DFT results

NaNCO (R3m) / DFT-PBEsol / hole mass (harmonic mean over directions) 2.442 m_e / elastic constant C11 35.15 GPa / elastic constant C12 13.13 GPa / elastic constant C13 20.41 GPa / elastic constant C33 90.83 GPa
GaAlP2 (R3m), on the lattice of GaAlAs2 / PBE+D3(BJ) / hole mass (harmonic mean over directions) 0.208 m_e
rhombohedral InAl₃As₄ (R3m, rhombohedral) / DFT (LDA) / hole mass (harmonic mean over directions) 0.191 m_e
rhombohedral InAlN₂ (R3m, rhombohedral), +3% biaxial strain in the (0001) plane, other dimensions held / DFT-PBEsol / hole mass (harmonic mean over directions) 0.285 m_e / energy relative to the unstrained cell 25.57 meV/atom / mean in-plane stress, positive in tension 10.02 GPa
cubic ZnO (zinc monoxide) (F4̄3m, cubic), -1.2% uniaxial strain along [110] / DFT-r2SCAN / hole mass (harmonic mean over directions) 0.511 m_e / energy relative to the unstrained cell 0.590 meV/atom / uniaxial stress, positive in tension -1.444 GPa; vs expt.: unstrained ZnO (wurtzite, P63mc): hole mass 0.59 m_e
rocksalt strontium monoselenide (Fm3̄m, cubic) / DFT-PBE / hole mass (harmonic mean over directions) 0.423 m_e
tetragonal GaAlSb₂ (I4̄2d, tetragonal) / vdW-DF-cx / hole mass (harmonic mean over directions) 0.109 m_e
zinc-blende ZnSe (F-43m), +2% uniaxial strain along [001] / DFT (LDA) / hole mass (harmonic mean over directions) 0.195 m_e; vs expt.: unstrained ZnSe (zincblende, F-43m): hole mass 0.6 m_e
cubic CaF₂ (calcium difluoride) (Fm3̄m, cubic), -1% biaxial strain in the (111) plane / PBE+D3 / hole mass (harmonic mean over directions) 2.004 m_e / energy relative to the unstrained cell 1.063 meV/atom / mean in-plane stress, positive in tension -1.234 GPa
zincblende indium monophosphide (F4̄3m, cubic), at 6 GPa / rSCAN / hole mass (harmonic mean over directions) 0.198 m_e; vs expt.: InP (F-43m) at ambient pressure: hole mass 0.56 m_e (300 K)
rocksalt magnesium monoxide / DFT-PBEsol / hole mass (harmonic mean over directions) 0.840 m_e / shear modulus (Hill average) 127.6 GPa / Young's modulus (Hill average) 302.9 GPa / elastic constant C11 300.2 GPa / elastic constant C12 91.72 GPa; vs expt.: shear modulus 130.3 GPa (periclase, 298 K), Young's modulus 310 GPa (ceramic, typical value), C11 297.08 GPa (single crystal, 298 K), C12 95.36 GPa
cubic AlB₃N₄ (P4̄3m, cubic) / AM05+SOC / hole mass (harmonic mean over directions) 0.658 m_e
tetragonal MgZnO₂ (P4/mmm, tetragonal), +2.4% biaxial strain in the (001) plane, other dimensions held / MS2 / hole mass (harmonic mean over directions) 0.751 m_e / energy relative to the unstrained cell 11.91 meV/atom / mean in-plane stress, positive in tension 7.566 GPa
hexagonal LiBaAs (P6̄m2, hexagonal), at 1.5 GPa / DFT (LDA) / hole mass (harmonic mean over directions) 0.127 m_e
rock-salt PbSe (Fm-3m), +4.5% uniaxial strain along [001], other dimensions held / WC / hole mass (harmonic mean over directions) 0.128 m_e / energy relative to the unstrained cell 21.42 meV/atom / uniaxial stress, positive in tension 4.750 GPa; vs expt.: unstrained PbSe (Fm-3m): hole mass 0.34 m_e (weighted average)
perovskite caesium cadmium fluoride, +2% biaxial strain in the (001) plane, other dimensions held / DFT (LDA) (remark: doubtful) / hole mass (harmonic mean over directions) 0.978 m_e